{"formula": "PbSc2HfO6 (lead scandium hafnium oxide)", "sg": "R3", "xc": "DFT-PBEsol", "ΔH_f [eV/atom]": -3.04}
{"formula": "CoSnSi (cobalt tin silicide)", "sg": "P21/m", "xc": "MACE-MPA-0 (machine-learned potential)", "atomic volume [Å³ per atom]": 15.8}
{"formula": "intermetallic Ag2Al", "sg": "P-62m", "xc": "r²SCAN-L", "atomic volume [Å³ per atom]": 16.7}
{"formula": "YGaSi2 (yttrium gallium silicide)", "sg": "P4/mmm", "case": "using the YGaAl2 cell parameters", "xc": "DFT (LDA)", "electronic DOS in a window of about ±0.2 eV centered on the Fermi energy [states/eV per atom]": 0.377}
{"formula": "RbHS", "sg": "Cmcm", "case": "at 3 GPa, started as Ama2", "xc": "PET-OMat-S (machine-learned potential)", "ΔH relative to Cmcm [meV atom⁻¹]": 0.030}
{"formula": "intermetallic SrMg5", "sg": "P6/mmm", "case": "using the SrIn5 cell parameters", "xc": "DFT-PBEsol", "electronic DOS in a window of about ±0.2 eV centered on the Fermi energy [states/eV per atom]": 0.501, "Drude plasma energy ħω_p averaged over directions [eV]": 4.861, "unscreened plasma energy in the basal plane [eV]": 4.609, "Drude plasma energy ħω_p along the c axis [eV]": 5.328, "direction-averaged ρλ [10⁻¹⁶ Ω m²]": 14.72, "(ρλ)_ab [10⁻¹⁶ Ω m²]": 16.04}
{"formula": "Cd5HgS5Se", "sg": "P3m1", "xc": "Stillinger-Weber (force field)", "isotropic shear modulus μ (Hill approximation) [GPa]": 36.49, "Hill-averaged Young's modulus [GPa]": 90.99, "c11 [GPa]": 110.7, "c12 [GPa]": 35.66, "c13 [GPa]": 32.46, "c33 [GPa]": 116.2}
{"formula": "intermetallic Nb3Fe", "sg": "Fm-3m", "case": "using the Nb3Ru cell parameters", "xc": "HISS", "remark": "without LO-TO splitting", "highest phonon wavenumber at q = 0 (without LO–TO splitting) [cm^-1]": 238}
{"formula": "ordered In0.25Al0.5Ga0.25As0.25Sb0.75", "sg": "Pm", "xc": "DFT-HSE06", "CBM effective mass [m_e]": 0.13}
{"formula": "CuSc4AlTe8", "sg": "P-42m", "xc": "DFT-r2SCAN", "CBM effective mass [m_e]": 0.71}
{"formula": "Cd3AlB8", "sg": "P6/mmm", "xc": "DFT-r2SCAN", "crystallographic density D_x [g/cm^3]": 5.901, "average nearest-neighbor distance [Å]": 2.057, "unit-cell parameter a [Å]": 3.082, "lattice parameter c [Å]": 15.42, "average distance from the Cd site to its 12 nearest neighbors [Å]": 2.722}
{"formula": "VS2IBr", "sg": "P-1", "xc": "r²SCAN+D3(BJ)-ATM", "remark": "doubtful", "hole effective mass m_h* harmonically averaged over directions [m_e]": 2.571}
{"formula": "Ag2CuSbSe4", "sg": "I-4", "case": "on the lattice of Ag2CuPSe4", "xc": "rev-vdW-DF2", "computed E_gap [eV]": 0.00}
{"formula": "ZrSnPt3Se10 (zirconium tin platinum selenide)", "sg": "P3m1", "xc": "r²SCAN+rVV10+SOC", "electronic DOS in a window of about ±0.4 eV centered on the Fermi energy [states/eV per atom]": 0.136}
{"formula": "intermetallic RuAgZnSn", "sg": "F-43m", "case": "using the RuRhZnSn cell parameters", "xc": "HSEsol", "computed E_gap [eV]": 0.00}
{"formula": "intermetallic Ru2NiAl3", "sg": "P4/mmm", "xc": "DFT-PBEsol", "atomic volume [Å³ per atom]": 12.8}
{"formula": "Co4AlIn2Ge", "sg": "Pmmm", "xc": "DFT-r2SCAN", "frequency of the lowest Γ-point optical mode (negative values denote imaginary frequencies) [cm^-1]": 79.29}
{"formula": "YCu5Sb (yttrium copper antimonide)", "sg": "P4/mmm", "xc": "DFT-r2SCAN", "remark": "doubtful: it relaxed to a cell whose proportions differ from the given one's by over 8%", "electronic DOS in a window of about ±0.2 eV centered on the Fermi energy [states/eV per atom]": 0.492}
{"formula": "KCd2BO3BrCl", "sg": "R3", "xc": "DFT-HSE06", "crystallographic density D_x [g/cm^3]": 3.138, "average nearest-neighbor distance [Å]": 2.017, "unit-cell parameter a [Å]": 5.222, "lattice parameter c [Å]": 29.45, "average distance from the K site to its 6 nearest neighbors [Å]": 3.343}
{"formula": "MgB2GeN4", "sg": "I-42m", "case": "-1.2% uniaxial strain along [100]", "xc": "rev-vdW-DF2", "E_strained − E_unstrained [meV atom⁻¹]": 0.967, "applied uniaxial stress (σ > 0 for tension) [GPa]": -2.736}
{"formula": "intermetallic ZrSc7Bi4", "sg": "I-42m", "xc": "PET-OMat-S (machine-learned potential)", "frequency of the lowest Γ-point optical mode (negative values denote imaginary frequencies) [cm^-1]": 48.66}
{"formula": "HfNb2Au9", "sg": "P-3m1", "case": "on the lattice of Nb2VAu9", "xc": "DFT-r2SCAN", "remark": "doubtful: a missing or small moment may come from starting with too little spin, or none; without LO-TO splitting", "highest phonon wavenumber at q = 0 (without LO–TO splitting) [cm^-1]": 149}
{"formula": "ordered Hf1.5Zr0.5Sn", "sg": "P-4m2", "case": "ε_biax = -1.5% in the (001) plane, all other strains zero", "xc": "DFT-r2SCAN", "frequency of the lowest Γ-point optical mode (negative values denote imaginary frequencies) [cm^-1]": 64.73}
{"formula": "TiZr2S3Se3", "sg": "P3m1", "xc": "r²SCAN+rVV10", "frequency of the lowest Γ-point optical mode (negative values denote imaginary frequencies) [cm^-1]": 23.34}
{"formula": "monoclinic CaGe2O5", "case": "(001) biaxial strain, ε = -1%", "xc": "SevenNet-0 (machine-learned potential)", "atomic volume [Å³ per atom]": 11.7, "observed": "unstrained CaGe2O5 (P1): volume 11.28 Å³/atom (diffraction)"}
{"formula": "Na2CdGeSe4", "sg": "I-4", "xc": "DFT-r2SCAN", "average high-frequency dielectric constant": 4.858, "long-wavelength refractive index n_∞ averaged over polarisation directions": 2.204, "optical anisotropy Δn (n_e − n_o)": 0.029}
{"formula": "ordered Sc0.75In0.25N", "sg": "I4/mmm", "case": "P = 4.5 GPa", "xc": "DFT-HSE06", "computed E_gap [eV]": 1.58}
{"formula": "Li4MgN2 (lithium magnesium nitride)", "sg": "R-3m", "xc": "MS1", "ΔH_f [eV/atom]": -0.40}
{"formula": "MoSeTe", "sg": "R3m", "case": "(0001) biaxial strain, ε = -1.5%", "xc": "vdW-DF-cx", "E_strained − E_unstrained [meV atom⁻¹]": 6.033, "average in-plane normal stress (+ tensile, − compressive) [GPa]": -2.917}
{"formula": "intermetallic CaSc3", "sg": "P-6m2", "xc": "r²SCAN-L", "ΔH_f [eV/atom]": 0.12}
{"formula": "intermetallic NbRuIrCo", "sg": "Pmmm", "case": "(001) biaxial strain, ε = -0.8%", "xc": "PBEsol+SOC", "electronic DOS in a window of about ±0.2 eV centered on the Fermi energy [states/eV per atom]": 0.875, "average Fermi velocity [10⁵ m/s]": 3.882}
{"formula": "Y2In", "sg": "P63/mmc", "case": "+2.4% uniaxial strain along [1-100]", "xc": "DFT-PBEsol", "frequency of the lowest Γ-point optical mode (negative values denote imaginary frequencies) [cm^-1]": 64.49}